Formula & Space group & Case & Method & Result & measured \\
\hline
La2 O7 Ti2 (010) & #36 & - & the study of adsorption in HSE06+D4 (starting from r²SCAN's structures) & adsorption energy of OH by HSE06+D4 2.223 eV & - \\
Bi3PdTa12O36 & P1 & - & HSEsol & formation energy -2.60 eV per atom & - \\
Y3Fe5O12 & Ia-3d & - & r2SCAN meta-GGA & shear modulus 75 GPa; Young's modulus 196 GPa & shear modulus = 78.33 GPa (garnet, 293 K, Hill average of single-crystal elastic constants, ultrasonic pulse), Young's modulus = 200.5 GPa (polycrystal, 295 K) \\
Ga1 Ni1 V6 & #200 & - & r2SCAN meta-GGA & density 6.96 g/cm³; energy above competing phases 35 meV/atom; cohesive energy 4.63 eV/atom; states at Fermi level 1.05 per eV per atom & - \\
Mg1 O3 Zr1 & #161 & F interstitial ($\mathrm{F_{i}}$) & r²SCAN, against HSE06's band edges & defect's donor level, below the conduction-band bottom 4.19 eV; defect's acceptor level, above the valence-band top 2.27 eV; defect's deepest level, from the nearer band edge 2.27 eV & - \\
Al7 Ga1 O12 & #148 & Mn-for-Ga substitution (MnGa) & the study of a defect (r²SCAN, against HSE06's band edges) & defect's formation energy in mid-gap, under the growth that favours it 0.35 eV & - \\
Co3 Fe1 Ga2 & #123 & - & r2SCAN meta-GGA & energy of the cheapest swap of two unlike atoms 0.35 eV & - \\
CaInO2Cl & C2/m & (001) surface & band alignment in G0W0 (on r²SCAN's bands) & ionisation energy by G0W0 7.74 eV; electron affinity by G0W0 at the most stable face 2.65 eV & - \\
B36 Ba4 N1 Sr2 & #99 & spin polarisation off & r2SCAN meta-GGA & density 3.95 g/cm³; cohesive energy 6.05 eV/atom; states at Fermi level 0.113 per eV per atom & - \\
Rh2 Sc5 & #194 & - & r2SCAN meta-GGA & bulk modulus 93 GPa & - \\
LiNbO3-type ZnTiO$_3$ & #161 & ion: O, by: vacancy, directions: 3 & r²SCAN (on a learned potential's structures, which DFT didn't relax again where its forces were small, with any size correction from that potential's own relaxations) & migration barrier for O by vacancies in all three directions 0.93 eV & - \\
Ga16Al16SbAs31 & Fmm2 & - & r²SCANh & calculated band gap with spin-orbit coupling 1.78 eV; density 4.53 g/cm³; energy above competing phases 10 meV/atom & - \\
Be1 Ni2 Si1 & #225 & - & r2SCAN meta-GGA & bulk modulus 218 GPa & - \\
fcc Na & - & - & r2SCAN meta-GGA & magnetic moment 0.00 μB per atom & - \\
B16 O48 Sr7 Zn1 Zr8 & #1 & spin polarisation off & r²SCAN0 & volume 11.9 Å³ per atom & - \\
Al2 In1 N3 & #36 & - & HSEsol & calculated band gap 3.61 eV & - \\
Br1 Eu1 Ge1 (0001) & #164 & - & r²SCAN+rVV10 & work function 4.54 eV & - \\
Mg1 Ni1 O4 Sn1 & #74 & - & r2SCAN meta-GGA & magnetic moment 0.00 μB per atom & - \\
Ag2CdSiSe2S2 & Pc & (110) surface & r2SCAN meta-GGA & surface energy 0.25 J/m² & - \\
Cu3 O1 P1 Se3 & #8 & Si-for-P substitution (SiP) & the study of a defect (r²SCAN, against HSE06's band edges) & defect's formation energy in mid-gap, under the growth that favours it 2.84 eV & - \\
B3 La1 Ni1 O7 (221) & #67 & - & r²SCAN+U+rVV10 & ionization energy 6.21 eV & - \\
Li7 Nb1 P4 & #215 & - & HSE06 hybrid DFT & calculated band gap 2.01 eV & - \\
HfNb5C4 & C2/m & (11-2) surface & r2SCAN meta-GGA & surface energy 2.14 J/m² & - \\
antifluorite Rb$_2$O & - & - & HSE06 hybrid DFT & calculated least direct gap 3.37 eV; calculated band gap with spin-orbit coupling 2.68 eV & - \\
O6 Pt1 Sr4 & #167 & - & r²SCAN (on a learned potential's structures, which DFT didn't relax again where its forces were small, with any size correction from that potential's own relaxations) & migration barrier for O by vacancies along the easiest path 0.87 eV & - \\
Ba24 Cr1 O72 Te15 & #156 & - & r2SCAN meta-GGA & density 6.25 g/cm³; energy above competing phases 9 meV/atom; cohesive energy 4.78 eV/atom & - \\
CsCaBr3 & Pnma & - & r²SCAN+rVV10 & formation energy -2.25 eV per atom & - \\
Cu8 Ga7 O16 Y1 & #12 & - & r²SCANh & volume 11.3 Å³ per atom & - \\
KTlCO3 & C2/c & - & r²SCAN+rVV10 & density 5.32 g/cm³; energy above competing phases 8 meV/atom; cohesive energy 4.83 eV/atom & - \\
As1 N1 Sr2 Zn1 & #11 & - & the study of doping limits (r²SCAN+rVV10, against HSE06's band edges) & n-type doping limit below the conduction-band bottom -0.09 eV; p-type doping limit above the valence-band top -0.20 eV; higher doping limit -0.09 eV & - \\
Au2 O4 Sr1 & #88 & - & r2SCAN meta-GGA & volume 14.1 Å³ per atom & volume = 13.88 Å³/atom (diffraction) \\
Ca3 O7 Ti2 & #36 & - & DD-RSH-CAM & calculated excess of the least direct gap over the band gap by DD-RSH-CAM 0.06 eV & - \\